Computed values

Within DFT (PBEsol), HfW3Al2C2 (P3m1) is found to have an elastic tensor component C33 of 338.0 GPa, an elastic tensor component C44 of 152.2 GPa, a Poisson's ratio from the Hill-averaged bulk and shear moduli of 0.245, a longitudinal wave velocity of the polycrystalline aggregate of 5.492 km s⁻¹, an isotropic aggregate VS of 3.193 km s⁻¹ and a θD from the mean sound velocity of 440.5 K. Within r2SCAN meta-GGA, Cs2GeCl6 (Fm-3m) is found to have an average volume per atom of 30.6 Å³/atom. In the lab, it shows a volume of 29.56 Å³/atom (diffraction). Within PET-MAD-S 1.6 (machine-learned potential), NbZrRuC (P-6m2) is found to have a lowest Γ-point phonon frequency excluding acoustic modes (imaginary reported as negative) of 41.23 cm-1. Within DFT (PBEsol), nickel monoaluminide (NiAl) (R-3m) (lattice parameters set to AgAl values) is found to have a DOS within ~0.2 eV of EF of 0.895 states/eV per atom. Na7LiS4 (P-43m) was studied in r2SCAN meta-GGA, where its me* equals 0.32 m_e. TiSiC2 (R3m) (+2% isotropic strain within the (0001) plane) was studied in DFT (PBEsol), where its lowest Γ-point phonon frequency excluding acoustic modes (imaginary reported as negative) equals 174.5 cm-1, its average κL at room temperature equals 96.77 W/(m K), its in-plane (⊥ c) lattice thermal conductivity at room temperature equals 114.7 W/(m K), its lattice thermal conductivity κL along c at room temperature equals 60.93 W/(m K) and its direction-averaged lattice contribution to the thermal conductivity at room temperature with every element isotopically pure equals 106.5 W/(m K). Nb4Al2CN (P-3m1) was studied in PET-MAD-S 1.6 (machine-learned potential), where its lowest Γ-point phonon frequency excluding acoustic modes (imaginary reported as negative) equals 84.53 cm-1. ZrPtGe (F-43m) was studied in DFT-LDA, where its bulk modulus B0 equals 168 GPa. RuNbN (P4/nmm) was studied in DFT (PBE), where its DOS within ~0.2 eV of EF equals 0.773 states/eV per atom. Within DFT (PBEsol), In3NP2 (P3m1) is found to have a lowest Γ-point phonon frequency excluding acoustic modes (imaginary reported as negative) of 44.94 cm-1. PbMgSeTe (R3m) was studied in DFT (PBEsol), where its calculated energy gap equals 0.43 eV. Within DFT (PBEsol), GaAl2N3 (I-4m2) is found to have a formation energy of -1.18 eV/atom. rocksalt zinc oxide was studied in GW (G0W0 from PBEsol), where its calculated energy gap equals 2.34 eV. Experimentally, ZnO (hexagonal) has a band gap of 3.3 eV (298 K, direct, approximate). Within DFT (PBEsol), c-boron nitride (-3% isotropic strain within the (110) plane) is found to have a me* of 0.38 m_e. AlB2-type scandium diboride (P6/mmm) (at 3 GPa) was studied in PET-MAD-S 1.6 (machine-learned potential), where its average volume per atom equals 9.9 Å³/atom. Measurements on ScB2 (P6/mmm) at ambient pressure find a volume of 10.08 Å³/atom (diffraction). Within r2SCAN meta-GGA, cadmium telluride (CdTe) (+1.2% isotropic strain within the (001) plane) is found to have a me* of 0.09 m_e. As measured, unstrained CdTe (F-43m) has an electron mass of 0.11 m_e (298 K). sodium chloride (NaCl) was studied in TASK, where its directionally averaged hole effective mass (harmonic mean) equals 1.802 m_e. tungsten phosphide (WP) (I41md) was studied in DFT (PBE), where its DOS within ~0.2 eV of EF equals 0.549 states/eV per atom and its Fermi velocity averaged over the Fermi surface equals 4.657 10⁵ m/s. Nb4CN2 (I4/mmm) was studied in PET-MAD-S 1.6 (machine-learned potential), where its lowest Γ-point phonon frequency excluding acoustic modes (imaginary reported as negative) equals 68.09 cm-1. Within revPBE, ZrTaCN (P3m1) is found to have an average volume per atom of 11.8 Å³/atom. Within DFT (PBEsol), zinc selenide (ZnSe) (at 1.5 GPa) is found to have a me* of 0.10 m_e. In experiments on ZnSe (zincblende, F-43m) at ambient pressure, the electron mass is 0.14 m_e (300 K). BAl2As3 (P3m1) was studied in GW (G0W0 from PBE), where its calculated lowest direct bandgap equals 1.054 eV. Nb2MoCN2 (P-6m2) was studied in MACE-MPA-0 (machine-learned potential), where its bulk modulus B0 equals 325 GPa. Within r2SCAN+rVV10, Al2NP (R3m) is found to have a formation energy of -0.85 eV/atom.